Simulation summary

Task: estimate the SevenNet-0 (machine-learned potential) result for rocksalt CdO (biaxially strained by +1.5% in the (111) plane, cell otherwise fixed).
Answer: energy relative to the unstrained cell 5.517 meV/atom and mean in-plane stress, positive in tension 4.175 GPa

Q: What does GGA-PBE give for tetragonal ordered Sc₀.₅Al₀.₅N in P4̄m2 (remark: without LO-TO splitting)?
A: The highest zone-center phonon frequency is 643 cm⁻¹.

Q: What does PET-OMat-S (machine-learned potential) give for zinc-blende ZnSe in F-43m (-0.8% uniaxial strain along [001])?
A: The mean lattice thermal conductivity at 300 K is 15.75 W/(m K), the lattice thermal conductivity across the c axis at 300 K is 15.70 W/(m K), the lattice thermal conductivity along the c axis at 300 K is 15.86 W/(m K) and the mean lattice thermal conductivity at 300 K with a single isotope of each element is 16.57 W/(m K).
As measured, unstrained ZnSe (F-43m) has a thermal conductivity of 18 W/(m K) (300 K, CVD material) and a thermal conductivity of 18 W/(m K) (polycrystal, CVD). As measured, unstrained ZnSe (sphalerite, F-43m) has a thermal conductivity of 19 W/(m K).

Task: estimate the GGA-PBE result for alpha-Hf (under 1.5 GPa pressure) (remark: without LO-TO splitting).
Answer: highest zone-center phonon frequency 102 cm⁻¹

Q: What does GGA-PBE give for scheelite-type SrWO₄?
A: The volume is 15 Å³ per atom.

Task: estimate the RPBE result for tetragonal CaCrO₄ in I4₁/amd (remark: doubtful: it includes the strain energy of another functional's geometry).
Answer: formation energy -2.3 eV per atom
In the lab, it shows a formation enthalpy of -1379 kJ/mol (tetragonal).

Task: estimate the WC result for tetragonal Sr₂ZnN₂ in I4/mmm.
Answer: mean electron effective mass 0.31 electron masses

Q: What does r2SCAN meta-GGA give for AlBPSb in P3m1?
A: The volume is 20 Å³ per atom.

Task: estimate the MACE-MPA-0 (machine-learned potential) result for NaCl-type LaP (under uniaxial strain of +1.5% in the [001] direction, other dimensions fixed).
Answer: energy relative to the unstrained cell 2.768 meV/atom and uniaxial stress, positive in tension 2.075 GPa

Task: estimate the GGA-PBEsol result for trigonal Ti₂NbCN₂ in P3m1 (remark: without LO-TO splitting).
Answer: highest zone-center phonon frequency 664 cm⁻¹

Task: estimate the r2SCAN meta-GGA result for WSi3C4 in P3m1.
Answer: formation energy 0.0 eV per atom

Task: estimate the GGA-PBEsol result for trigonal Hf₂ZrC₂N in P3̄m1.
Answer: formation energy -1.3 eV per atom

Q: What does GGA-PBE give for hexagonal HfWAlC in P6̄m2?
A: The volume is 15 Å³ per atom.

Q: What does WC+SOC give for rocksalt InTe?
A: The density of states within about 0.2 eV of the Fermi level is 0.473 states/eV per atom and the mean Fermi velocity is 9.797 10⁵ m/s.

Task: estimate the GW (G₀W₀@PBE) result for fluorite CdF2 in Fm-3m (at 12 GPa).
Answer: calculated band gap 5.9 eV
In the lab, CdF2 (cubic fluorite, Fm-3m) at ambient pressure shows a band gap of 8.0 eV.

Task: estimate the GGA-PBEsol result for rock-salt SnTe in Fm-3m.
Answer: shear modulus (Hill average) 30.54 GPa, Young's modulus (Hill average) 75.58 GPa, elastic constant C11 137.4 GPa, elastic constant C12 3.20 GPa, elastic constant C44 16.90 GPa and Poisson's ratio (Hill average) 0.237
As measured, it has a shear modulus of 20.8 GPa (isotropic average of measured elastic constants), a Young's modulus of 51.2 GPa (ultrasonic pulse echo), a C11 of 112.5 GPa (298 K), a C12 of 7.5 GPa (298 K), a C44 of 11.72 GPa (298 K) and a Poisson's ratio of 0.267 (isotropic average of measured elastic constants).

Task: estimate the GGA-PBE result for monoclinic GaAl₂PSb₂ in Cm (remark: doubtful).
Answer: hole mass (harmonic mean over directions) 0.162 m_e

Q: What does GGA-PBEsol give for PdTe2 in P-3m1 (at 3 GPa)?
A: The lattice constant a is 4.004 Å, the lattice constant c is 4.964 Å, the density is 8.713 g/cm³, the mean distance to the nearest neighbour is 2.679 Å, the shortest distance from Pd to its first shell of neighbours is 2.679 Å and the longest distance from Pd to its first shell of neighbours is 2.679 Å.
Experimentally, PdTe2 (CdI2 type, P-3m1) at ambient pressure has a density of 8.29 g/cm³ (polycrystal). Experimentally, PdTe2 (merenskyite, P-3m1) at ambient pressure has a = 4.037, c = 5.132 Å.

Task: estimate the GGA-PBEsol result for tetragonal AgInTe₂ in I4̄2d (remark: doubtful: the gap is so narrow that the bands may be crossed or inverted).
Answer: calculated band gap 0.1 eV
As measured, it has a band gap of 0.96 eV (chalcopyrite).

Task: estimate the PET-OMat-S+D3(BJ) (machine-learned potential) result for Rb2PtS2 in Immm.
Answer: mean lattice thermal conductivity at 300 K 3.351 W/(m K) and mean lattice thermal conductivity at 300 K with a single isotope of each element 3.374 W/(m K)

Q: What does PET-MAD-S 1.6 (machine-learned potential) give for beta1-Cu₃Al (under 5 GPa pressure)?
A: The volume is 12 Å³ per atom.

Q: What does r2SCAN meta-GGA give for hexagonal TaP in P6₃/mmc?
A: The density of states within about 0.2 eV of the Fermi level is 0.357 states/eV per atom, the Drude plasma energy (mean over directions) is 3.533 eV, the Drude plasma energy (in the basal plane) is 3.540 eV, the Drude plasma energy (along c) is 3.518 eV, the resistivity times mean free path, ρλ (mean over directions) is 18.50 10⁻¹⁶ Ω m² and the resistivity times mean free path, ρλ (in the basal plane) is 18.08 10⁻¹⁶ Ω m².

Q: What does GGA-PBEsol give for ZnTe in F-43m (+1% biaxial strain in the (001) plane)?
A: The hole mass (harmonic mean over directions) is 0.179 m_e, the shear modulus (Hill average) is 24.02 GPa, the Young's modulus (Hill average) is 62.12 GPa, the energy relative to the unstrained cell is 0.696 meV/atom and the Poisson's ratio (Hill average) is 0.293.
In the lab, unstrained ZnTe (F-43m) shows a hole mass of 0.68 m_e, a shear modulus of 23 GPa (polycrystal, 298 K), a Young's modulus of 61.1 GPa and a Poisson's ratio of 0.3.

Task: estimate the PET-MAD-S 1.6 (machine-learned potential) result for calcite-type ScBO₃ (under 3 GPa pressure).
Answer: volume 10 Å³ per atom
Measurements on ScBO3 (R-3c) at ambient pressure find a volume of 9.93 Å³/atom (diffraction).